Calculated properties

Experiment gives unstrained SiC (24-layer polytype, R3m) a volume of 10.37 Å³/atom (diffraction). According to DFT-PBEsol, SiC (P-4m2) (+0.5% biaxial strain in the (001) plane) has a volume of 10.5 Å³/atom.
At the WC level, Li2BeSi (F-43m) shows a volume of 11.8 Å³/atom.